[PBEsol] Ga2O3 (gallium oxide) [Pbcn], under biaxial strain of +1.2% in the (001) plane: maximum distance from Ga to its first-shell neighbors = 2.165 angstrom, strain component in the direction normal to (001) = -0.917 %
[PET-OMat-S (machine-learned potential)] Ru6PtNiSi4 [Pm]: enthalpy of formation = -0.42 eV per atom
[PBEsol] KLaTi2O6 [Pmm2]: volume = 11.9 Å³ per atom
[SevenNet-0 (machine-learned potential)] RuCo2Cu [Imm2], uniaxial strain ∥ [010]: -1.5%: volume = 12.0 Å³ per atom
[MACE-MPA-0 (machine-learned potential)] HfSnO4 [Cmmm]: enthalpy of formation = -2.75 eV per atom
[PBE+U] Gd3Ni7B2 [P6_3/mmc]: total magnetic moment per atom = 1.78 μB/atom [experimental value: saturation moment per atom = 1.74 μB (4.2 K, at 7 T)]
[PBEsol] w-boron nitride [P6_3mc] (remark: doubtful: it includes the strain energy of another functional's geometry): relative total energy (P63/mmc phase taken as zero) = -15.53 meV atom⁻¹
[HSEsol] cubic PbHfO3 [Pm-3m], at 5 GPa: theoretical energy band gap = 3.45 eV [experimental value: PbHfO3 (perovskite, Pbam) at ambient pressure: band gap = 3.4 eV (optical measurement)]
[WC] ZrS2 (zirconium disulfide), atomically thin sheet, uniaxial Δa/a0 = +1.5% at fixed transverse dimensions, with a the shortest lattice vector: strain energy = 1.703 meV atom⁻¹, uniaxial stress (tension positive) = 1.136 N/m
[PBE] double perovskite LiLa2RuO6, under biaxial strain of -0.75% in the (100) plane (remark: not the ground state): total magnetic moment per atom = 0.30 μB/atom
[PBEsol] Nb2S5 [Cmmm] (remark: doubtful: it includes the strain energy of another functional's geometry): enthalpy of formation = -0.63 eV per atom
[GFN1-xTB (tight binding)] Ti8C5 [R-3m]: volume = 11.9 Å³ per atom
[PBE] MnCoPtPd [Pmmm] (remark: doubtful: it includes the strain energy of another functional's geometry): enthalpy of formation = -0.10 eV per atom
[PBE] Sc2PI3 [P4/mmm]: D_calc = 4.576 g/cm3, average nearest-neighbor distance ⟨dNN⟩ = 2.834 angstrom, a-axis lattice constant = 5.621 angstrom, unit-cell parameter c = 5.762 angstrom, mean first-shell distance at the I site = 2.846 angstrom
[PBE] BaCo4P12 [Im-3]: enthalpy of formation = -0.54 eV per atom
[PW91+SOC] Sn2PbSi [P3m1] (remark: doubtful: it includes the strain energy of another functional's geometry): enthalpy of formation = 0.25 eV per atom
[PBEsol] Ge3Hf3N8 [R-3m]: softest optical mode frequency at q = 0 (negative if unstable) = 28.80 1/cm
[r²SCAN+rVV10] LiNbO3 (lithium niobate) [P4mm]: volume = 12.8 Å³ per atom [experimental value: LiNbO3 (R3c): volume = 10.61 Å³/atom (293 K, diffraction)]
[PBE] TaRuCo2 [P4/mmm]: a-axis lattice constant = 3.739 angstrom, unit-cell parameter c = 3.715 angstrom, D_calc = 12.79 g/cm3, average nearest-neighbor distance ⟨dNN⟩ = 2.635 angstrom
[SevenNet-0+D3(BJ) (machine-learned potential)] Be3ZnO3Se [Pm], uniaxial strain ∥ [100]: +1.5%: strain energy = 0.640 meV atom⁻¹, uniaxial stress (tension positive) = 1.195 GPa
[MACE-MPA-0 (machine-learned potential)] Nb3V3S8 [Pm]: volume = 18.3 Å³ per atom
[PBE] Ta2Nb2WC5 [Imm2]: enthalpy of formation = -0.47 eV per atom
[PBE] ordered NiGe0.5Si0.5 [Pmn2_1]: mean density of states in a window of roughly ±0.2 eV centred on EF = 0.277 states/eV per atom
[EAM (force field)] Mg7Zr [Fm-3m]: volume = 21.9 Å³ per atom